MgSiO3 (magnesium metasilicate) in R32, No. 155 by DFT-LDA → c13 115.2 GPa, c33 480.7 GPa, c44 137.8 GPa, Poisson's ratio νH in the Hill approximation 0.250, vL (polycrystal) 10.22 km s⁻¹, polycrystalline transverse sound velocity 5.900 km s⁻¹; vs experimental value: MgSiO3 (enstatite, Pbca): Poisson's ratio 0.22; MgSiO3 (perovskite, Pnma): longitudinal speed of sound 10.88 km/s (298 K), transverse speed of sound 6.7 km/s (isotropic aggregate value)
MgSc2GeN4 in I-42m, No. 121 by GGA-PBEsol → c13 129.9 GPa, c33 174.1 GPa, c44 71.09 GPa, Poisson's ratio νH in the Hill approximation 0.348, vL (polycrystal) 7.415 km s⁻¹, polycrystalline transverse sound velocity 3.579 km s⁻¹
Cd3Hg3Se2Te4 in Cm, No. 8, uniaxial [010] strain of -1.2% by Stillinger-Weber (force field) → lowest optical phonon frequency at Γ (imaginary shown as negative) 40.26 cm-1
scandium gallium aluminum nitride ScGaAl2N4 in Pm, No. 6, (100) in-plane biaxial strain of -1.5%, no out-of-plane cell relaxation by DD-RSH-CAM → computed minimum vertical band gap 5.189 eV
intermetallic Au3CuAg2 in C2/m, No. 12, uniaxial [010] strain of +3% by GGA-PBEsol → volume per atom 16.0 Å3/atom
intermetallic Mo4Pt in R-3m, No. 166 by GGA-PBEsol → lowest optical phonon frequency at Γ (imaginary shown as negative) 107.2 cm-1, e-ph resistivity at 300 K (I ∥ ab) 34.49 micro-ohm cm, e-ph resistivity at 300 K (I ∥ c) 23.37 micro-ohm cm, λep 0.616, conduction-electron mean free path at 300 K 3.710 nm
intermetallic Ta2Ru2IrCo3 in C2/m, No. 12 by GGA-PBEsol → lowest optical phonon frequency at Γ (imaginary shown as negative) 74.23 cm-1, λep 0.365, conduction-electron mean free path at 300 K 5.476 nm
Cu2GeS3 (copper germanium sulfide) in Cmc21, No. 36 by GGA-PBEsol → computed band gap Eg 0.35 eV; vs experimental value: Cu2GeS3 (Cc): band gap 1.65 eV (powder, 295 K, quantum-efficiency edge)
Sc4NS3 in Cmmm, No. 65 by HSE06 hybrid DFT → Debye temperature from elastic constants 616.0 K
Ti3VAl2C2 in P3m1 by r2SCAN meta-GGA → volume per atom 13.3 Å3/atom
sodium lanthanum indium telluride NaLa2InTe4 in P2/m, No. 10 by HSE06 hybrid DFT → lowest optical phonon frequency at Γ (imaginary shown as negative) 39.32 cm-1
intermetallic ScTiFe3Re in R3m, No. 160 by r2SCAN meta-GGA (remark: not the ground state; doubtful) → volume per atom 14.5 Å3/atom
In2BNP2 in Cm, -2.25% uniaxial strain along [001], other dimensions held by r2SCAN meta-GGA (remark: without LO-TO splitting) → top zone-centre optical mode 943 cm-1
scandium gallium nitride Sc3GaN in P63/mmc, No. 194 by SOGGA → density of electronic states g(E) within roughly 0.2 eV on either side of the Fermi level 0.880 states/eV per atom
Ag4NiZn3 in P4/mmm by GGA-PBEsol → lowest optical phonon frequency at Γ (imaginary shown as negative) 64.41 cm-1
Sc2O2S (scandium oxysulfide) in P-3m1, No. 164 by DFT-LDA (remark: doubtful: it includes the strain energy of another functional's geometry) → E_f -3.37 eV per atom; vs experimental value: Sc2O2S (hexagonal, P63/mmc): formation enthalpy -1828 kJ/mol (298 K)
AlB2 (aluminum diboride) in P6/mmm, No. 191 by r2SCAN meta-GGA → density of electronic states g(E) within roughly 0.4 eV on either side of the Fermi level 0.116 states/eV per atom, direction-averaged Drude plasma frequency 9.226 eV, ab-plane unscreened plasma frequency 8.487 eV, c-axis unscreened plasma energy 10.55 eV, ρ × λ (directional average) 9.078 10⁻¹⁶ Ω m², basal-plane ρλ 10.99 10⁻¹⁶ Ω m²
Zr2S4Br3Cl in P1, No. 1 by BEEF-vdW → volume per atom 28.2 Å3/atom
CsRbHCl in R3m, No. 160, ε_biax = +1.6% in the (0001) plane by HSE06 hybrid DFT → computed minimum vertical band gap 4.500 eV, E_strained − E_unstrained 1.072 meV atom⁻¹, mean biaxial stress (tension positive) 0.298 GPa
Sn4GeSe5 in I4, No. 79 by r2SCAN meta-GGA → hole effective mass mh* harmonically averaged over directions 0.251 m_0
CuInAl3GaO8 in R3m, No. 160 by GGA-PBEsol → K0 184 GPa
molybdenum aluminum gallium antimonide Mo3AlGa2Sb3 in Fmm2, No. 42 by r2SCAN+SOC → volume per atom 17.2 Å3/atom
PbSi7 in P3m1 by GGA-PBEsol → density of electronic states g(E) within roughly 0.2 eV on either side of the Fermi level 0.177 states/eV per atom
magnesium zinc sulfide MgZnS2 in Cm, No. 8 by r2SCAN meta-GGA → εs 7.4